- ordered Cd0.5Zn0.5Te (#160), shear strain of +6.75% between the [1-100] and [0001] directions: HSE06 calculated band gap 1.56 eV
- La3 O6 Y1 (#156): WC calculated band gap 3.82 eV
- Ba1 Bi1 Cd1 F1 (#129), at the lattice parameters of BaMgBiF: HSE06 calculated band gap 0.83 eV
- ordered Hf0.5Ti0.5O2 (#109): r²SCAN+D3(BJ)-ATM calculated band gap 2.80 eV [measured: Hf0.5Ti0.5O2 (orthorhombic, Pbcn): optical gap 3.42 eV (nanostructure, nanocrystalline sputtered film, allowed indirect transition, optical transmission)]
- Ge2 Hf3 Si1 W3 (#189), at the lattice parameters of Ti3W3Ge2Si: rMS-RPBEl calculated band gap 0.00 eV
- cinnabar (HgS) (P3221), +2% biaxial strain in the (0001) plane: LDA calculated band gap 1.39 eV [measured: unstrained HgS (α (cinnabar, hexagonal), P3121): band gap 2.0 eV]
- AgAsSe (Pnma), on the lattice of AgSbSe: HSE06 calculated band gap 0.00 eV
- Al3 Co2 Ni1 (#12), -1.5% (001) biaxial strain: PBEsol calculated band gap 0.00 eV
- In1 Se1 (#2): rMGGAC calculated band gap 1.45 eV [measured: In1 Se1 (layered bulk crystal, polytype not specified, R3m): band gap 1.35 eV (optical transmission)]
- Ir1 Nb1 Pb1 (#216), at the lattice parameters of NbIrSn: HSE12s calculated band gap 1.46 eV
- Li1 O8 (#8), shear strain of +1.5% between the [010] and [100] directions: AM05 calculated band gap 0.00 eV
- Ir1 Nb1 (#123), uniaxially strained by -1.5% along [100]: HSE06 calculated band gap 0.00 eV [measured: unstrained Ir1 Nb1 (phase not stated): band gap 0 eV (a metal, no gap)]
- Cs2 O4 P1 Tl1 (#44): r²SCAN+D3(BJ)-ATM calculated band gap 4.10 eV
- ordered In0.5Ga0.5Se (#15): r²SCAN+rVV10 calculated band gap 0.30 eV
- Bi1 In1 O8 Ta2 (#2): RS-DDH+SOC calculated band gap 4.65 eV
- Hf4 Sc1 Ti1 (#38), +2.4% (100) biaxial strain: PBEsol calculated band gap 0.00 eV